Computed values

BaMnBeAs2 [I-4m2] | r2SCAN | ΔE_f -0.83 eV/atom
Zr2Pt3Zn [R-3m] | r2SCAN | net magnetic moment μ 0.18 μ_B/atom
Ni3Fe3Nb2O12 [P1] | r2SCAN | net magnetic moment μ 0.40 μ_B/atom
kesterite Cu2ZnGeTe4 | r²SCAN+rVV10 | net magnetic moment μ 0.00 μ_B/atom
Sc3RhC4 [Immm] | r2SCAN | cell volume per atom 11.6 Å³ per atom; vs experiment: Sc3RhC4 (C2/m): volume 11.55 Å³/atom (diffraction)
NiMn2OsO6 [P1] | r²SCAN+U | calculated min. direct gap 0.99 eV
RaBaCoF6 [I4mm] | r2SCAN | crystallographic density D_x 6.39 g/cm³
CaCr2Se4 [Fd-3m] | r2SCAN | ΔE_f -1.14 eV/atom